Simulation summary

* Y$_{2}$ZrO$_{5}$ (P2$_{1}$/c, no. 14): r²SCAN compression modulus 162 GPa
* Mn$_{2}$Co$_{3}$Ga(0 0 1) surface (Immm, no. 71): RPBE (remark: on (001), next to Co and Mn) dissociative adsorption barrier of gas-phase N$_{2}$ (RPBE) 1.15 eV, ΔE‡(N$_{2}$* dissociation, RPBE) 1.40 eV, N$_{2}$ dissociation TS energy (RPBE) 1.155 eV
* Hf$_{5}$NiPb$_{3}$(10-10) surface (P6$_{3}$/mcm, no. 193), without spin polarization: r2SCAN+rVV10 work function Φ 4.43 eV
* pyrite-type MgTe$_{2}$: HSE06 calculated minimum direct band gap 1.84 eV, calculated band gap in the presence of spin-orbit coupling 1.73 eV
* Ag$_{6}$CdCl$_{8}$ (Fm-3m, no. 225): r2SCAN+rVV10 compression modulus 46 GPa
* In$_{3}$MoO$_{7}$ (P2$_{1}$, no. 4): r2SCAN+U compression modulus 160 GPa
* Ni2GaO4 (Fd-3m): a learned potential, on slabs that it relaxed and DFT didn't weighted surface energy ⟨γ⟩ from the Wulff construction (slabs optimised with an ML potential, not with DFT) 1.495 J m⁻², surface area share of the dominant form in the equilibrium morphology (slabs relaxed by ML potential, not DFT) 77 %, flatness of the equilibrium crystal shape from slabs relaxed with a machine-learning potential rather than DFT 1, equilibrium morphology elongation (slabs optimised with an ML potential, not with DFT) 1, Wulff shape sphericity (MLIP-relaxed slabs, no DFT relaxation) 0.93
* Gd2MoO6 (I41/acd): r2SCAN+U shear modulus G 48 GPa, Young's modulus (Y) 128 GPa
* CeZr$_{15}$O$_{32}$ (P1, no. 1): PBE0 E$_{f}$ -3.60 eV per atom
* Al$_{2}$GeO$_{5}$ (Pnnm, no. 58): r²SCAN degree of elongation of the equilibrium particle shape 1.6, Wulff shape flatness 1.12, proportion of the equilibrium particle surface occupied by the dominant facet type 67 %, Wulff-averaged surface energy 0.92 J m⁻², energy of formation of a 5 nm nanocrystal -2.646 eV per atom, Wulff shape sphericity Ψ 0.831
* Zn$_{3}$BeS$_{4}$ (R3m, no. 160): r²SCAN E$_{f}$ -1.00 eV per atom
* Sr$_{24}$NbV$_{15}$O$_{64}$ (R3m, no. 160): r²SCAN E$_{f}$ -3.12 eV per atom
* Na$_{2}$SnO$_{3}$ (C2/m, no. 12): HSE06 magnetization M 0.00 μB per atom
* SrGa2O(BO3)2 (Cm): r²SCAN V/N 15.2 Å^3/atom [experiment: SrGa2O(BO3)2 (Cmcm): volume = 11.67 Å³/atom (diffraction)]
* ThMo2Ge2C (P4/mmm): r2SCAN+rVV10 E$_{f}$ -0.47 eV per atom
* AgZn2BO4 (I-42m): DD-RSH-CAM with spin-orbit coupling offset of the lowest direct gap above the band gap calculated with DD-RSH-CAM 1.08 eV
* Li2PtGa (F-43m): r²SCAN compression modulus 92 GPa
* Er$_{2}$Pd$_{3}$In(11-20) surface (P-3m1, no. 164): RPBE adsorption energy of intact O$_{2}$ (RPBE) -3.53 eV
* Bi$_{3}$Te$_{2}$Se$_{2}$ (C2/m, no. 12): r2SCAN+rVV10 compression modulus 34 GPa
* Pd2AuTe6 (P-31m), (0001) surface: optB86b-vdW surface energy σ 0.42 J m⁻²
* Pd$_{3}$Te$_{4}$ (R-3m, no. 166): r2SCAN+rVV10 compression modulus 65 GPa
* ErZrN$_{2}$(10-14) surface (R-3m, no. 166): r²SCAN DFT-r2SCAN adsorption energy of atomic fluorine -2.373 eV
* In2BiSb (P-4m2): r2SCAN+rVV10 ρ 6.42 g/cm³, energy above the convex hull of competing phases 4 meV/atom, atomization energy per atom 2.78 eV per atom, density of states at the Fermi level 0.00 per eV per atom
* YTa$_{3}$C$_{4}$ (Cmmm, no. 65): r²SCAN degree of elongation of the equilibrium particle shape 1.08, Wulff shape flatness 1.01, Wulff-averaged surface energy 1.434 J m⁻², energy of formation of a 5 nm nanocrystal -0.478 eV per atom, Wulff shape sphericity Ψ 0.81